tetragonal Mg4Rh5Hg2 [No. 123] by DFT (r2SCAN) -> volume 16.3 Å³ per atom
tetragonal IrPt3Si2 [No. 115] by DFT (r2SCAN) -> volume 15.1 Å³ per atom
orthorhombic Sr2BeO3 [No. 64] by r2SCAN+rVV10 -> volume 13.1 Å³ per atom
orthorhombic Bi2Ni9Se2S6 [No. 47] by DFT (r2SCAN) -> volume 15.5 Å³ per atom
trigonal ScHfAu2N [No. 156] by DFT (r2SCAN) -> volume 16.4 Å³ per atom
monoclinic Ni26Bi15S16 [No. 6] by r2SCAN+rVV10 -> volume 17.6 Å³ per atom
rhombohedral ordered GeTe0.5Se0.5 [No. 160] by HSEsol -> volume 24.4 Å³ per atom
monoclinic GeSi2O6 [No. 15] by hybrid DFT (HSE06) -> volume 10.9 Å³ per atom
rhombohedral CsK3MgI6 [No. 167] by DFT (r2SCAN) -> volume 44.3 Å³ per atom
cubic TiFeIrAl [No. 216] by DFT (r2SCAN) -> volume 13.1 Å³ per atom
tetragonal Lu5Ag2Sb [No. 140] by r2SCAN+rVV10 -> volume 24.3 Å³ per atom
orthorhombic CaNd2Os3Si9 [No. 42] by DFT (r2SCAN) -> volume 17.8 Å³ per atom
KCaSF [Pnma] by DFT (r2SCAN) -> volume 24.4 Å³ per atom
monoclinic Tl2OsO5 [No. 14] by DFT (r2SCAN) -> volume 17.0 Å³ per atom
BaO2 [Pa-3] by r2SCAN+rVV10 -> volume 18.8 Å³ per atom; vs experimental value: BaO2 (I4/mmm): volume = 16.52 Å³/atom (diffraction)
Rb5Gd2Sc3O10 [P2/c] by r2SCAN+rVV10 -> volume 15.6 Å³ per atom
TmRu2Si2 [I4/mmm] by DFT (r2SCAN) -> volume 16.2 Å³ per atom
monoclinic MnCr3O6 [No. 4] by DFT (r2SCAN) -> volume 9.7 Å³ per atom
2H β-gallium monoselenide by r2SCAN+D4 -> volume 24.7 Å³ per atom; vs experimental value: volume = 24.24 Å³/atom (diffraction)
KCu3WS4 [P21] by r2SCANh -> volume 23.4 Å³ per atom
trigonal Cu3Sc2AlO6 [No. 164] by DFT (r2SCAN) -> volume 11.8 Å³ per atom
YBi3S6 [R-3m] by r2SCAN+rVV10 -> volume 26.0 Å³ per atom
orthorhombic Hg2CdSeS2 [No. 44] by hybrid DFT (HSE06) -> volume 26.9 Å³ per atom
orthorhombic TaSi [No. 71] by DFT (r2SCAN) -> volume 16.4 Å³ per atom
monoclinic Yb4Ta6C9 [No. 10] by DFT (r2SCAN) -> volume 13.0 Å³ per atom
monoclinic Ag3TaF8 [No. 15] by r2SCAN+rVV10 -> volume 13.2 Å³ per atom
monoclinic Ti4SnGe6TcF32 [No. 8] by r2SCAN+rVV10 -> volume 14.6 Å³ per atom
Na3GeTe3 [P21/c] by r2SCAN+rVV10 -> volume 31.1 Å³ per atom
Ti3VO6 [Cc] by DFT (r2SCAN) -> volume 10.5 Å³ per atom
trigonal SrInGe4N7 [No. 159], NSP calculation by DFT (r2SCAN) -> volume 12.7 Å³ per atom
MnTa3Se6 [P6322] by r2SCAN+rVV10 -> volume 20.5 Å³ per atom
Ti3AlH [Pm-3m] by DFT (r2SCAN) -> volume 13.4 Å³ per atom